Computed values

When BaFeO4 (Pnma) is measured, the volume is 15.08 Å³/atom (diffraction). With DFT-PBE, we obtain for tetragonal BaFeO4 (space group I41/amd, No. 141) a volume per atom of 18.0 Å^3/atom.